Computed values

DFT-r2SCAN run on RbKMgH4 in Cmcm, #63 finished: volume = 16 Å³ per atom
DFT-r2SCAN run on RhTeS in P213 finished: volume = 19 Å³ per atom
DFT-r2SCAN run on ScMoAl in Amm2, #38 finished: volume = 18 Å³ per atom
DFT-r2SCAN run on YBiIrO6 in P-31c finished: volume = 14 Å³ per atom
DFT-r2SCAN run on Ca3LaAu2 in Pmc21, #26 finished: volume = 30 Å³ per atom
DFT-r2SCAN run on Cs2KGaH6 in Fm-3m, #225 finished: volume = 17 Å³ per atom
DFT-r2SCAN run on NaSn2F5 in P42/nbc, #133 finished: volume = 17 Å³ per atom; vs expt.: volume = 17.40 Å³/atom (diffraction)
r2SCAN+rVV10 run on NaGeBr3 in R3c, #161 finished: volume = 30 Å³ per atom
DFT-r2SCAN run on LaY3Ni8 in R3m, #160 finished: volume = 15 Å³ per atom
DFT-r2SCAN run on Pr5Sn4 in Pnma, #62 finished: volume = 32 Å³ per atom
DFT-r2SCAN run on In3Ga2Bi in Pn-3m, #224 finished: volume = 27 Å³ per atom
DFT-r2SCAN run on HfAuAl in P-6m2, #187 finished: volume = 18 Å³ per atom
r2SCAN+U run on Yb2CuGe4O12 in P-1, #2 finished: volume = 13 Å³ per atom
DFT-r2SCAN run on La2Ag5Zn12 in R-3m, #166 finished: volume = 17 Å³ per atom
r2SCAN+U run on MgCr2Ge4O12 in C2 finished: volume = 12 Å³ per atom
DFT-r2SCAN run on Zr6AsS2 in Pnnm, #58 finished: volume = 19 Å³ per atom
DFT-r2SCAN run on MgAuO2 in P-1 finished: volume = 12 Å³ per atom
DFT-r2SCAN run on Ni4Ga3Al in P4/mmm finished: volume = 12 Å³ per atom
DFT-r2SCAN run on NaGdP2S6 in P-1, #2 finished: volume = 23 Å³ per atom
DFT-r2SCAN run on MgV2Te2O10 in P-1, #2 finished: volume = 12 Å³ per atom
DFT-r2SCAN run on Fr2CaZn3F12 in R-3m, #166 finished: volume = 16 Å³ per atom
DFT-r2SCAN run on Cs2K2OsO4 in C2/m, #12 finished: volume = 22 Å³ per atom
DFT-r2SCAN run on PtAuZn4 in C2/m, #12 finished: volume = 15 Å³ per atom
r2SCAN+rVV10 run on KYMnSe3 in Cmcm, #63 finished: volume = 27 Å³ per atom
DFT-r2SCAN run on MnCu3Au3 in P63/m, #176 finished: volume = 15 Å³ per atom
DFT-r2SCAN run on CrMnAu2 in I-4m2, #119 finished: volume = 16 Å³ per atom
DFT-r2SCAN run on Cs2BaCd2O4 in C2/m finished: volume = 23 Å³ per atom
r2SCAN+rVV10 run on AgAuSe in P21 finished: volume = 23 Å³ per atom
r2SCAN+U run on TlInNpBr6 in P42nm, #102 finished: volume = 41 Å³ per atom
r2SCAN+rVV10 run on Sr2LaInN in P4/mmm finished: volume = 28 Å³ per atom
DFT-r2SCAN run on V12ZnGa3 in Pmmm finished: volume = 13 Å³ per atom
DFT-r2SCAN run on V4GaC2Sb in P-6m2, #187 finished: volume = 13 Å³ per atom